Computed values

GGA-PBEsol run on ZnN4H8Cl2 [C2/m] finished: photon energy at which the absorption coefficient reaches 10 μm⁻¹ = 5.419 eV, reflectance at 589 nm = 9.490 %, real refractive index (589 nm) = 1.890, optical constant k at λ = 589 nm = 0.000, real refractive index (193 nm) = 2.351, optical constant k at λ = 193 nm = 0.552
MACE-MPA-0 (machine-learned potential) run on Mg2AsBiO6 [R3], fixed Mg2ScBiO6 cell finished: bulk modulus = 121 GPa
r2SCAN+D3(BJ) run on Hf4ZrS6Se4 [P3m1], at 2 GPa finished: calculated lowest direct band-gap energy E_dir = 1.532 eV
r²SCAN run on A15 Ta3Au, under biaxial strain of -3% in the (111) plane finished: a-axis lattice constant = 5.186 Å, crystal density = 17.67 g cm⁻³, average nearest-neighbor distance ⟨dNN⟩ = 2.663 Å, shortest Ta nearest-neighbour distance = 2.595 Å, longest center-to-vertex distance in the Ta coordination polyhedron = 3.326 Å, out-of-plane strain normal to (111) = 4.144 % [measured: unstrained Ta3Au (Pm-3n): a = 5.22 Å (diffraction)]
HSE06 run on InS [Pnnm], under uniaxial strain of +3% in the [100] direction, other dimensions fixed finished: average nearest-neighbor distance ⟨dNN⟩ = 2.521 Å, shortest In nearest-neighbour distance = 2.521 Å, longest center-to-vertex distance in the In coordination polyhedron = 2.813 Å
GGA-PBEsol run on CsCuC2 [P4/mmm] finished: mean atomic volume = 27.5 Å³/atom
EAM (force field) run on TaW3Cu2 [Cmmm], +3% uniaxial strain along [010] (remark: doubtful: it relaxed to a cell whose proportions differ from the given one's by over 8%) finished: mean atomic volume = 15.6 Å³/atom
MS-B86bl run on GeBi2Se2Te2 [R-3m], at 6 GPa finished: calculated bandgap energy = 0.00 eV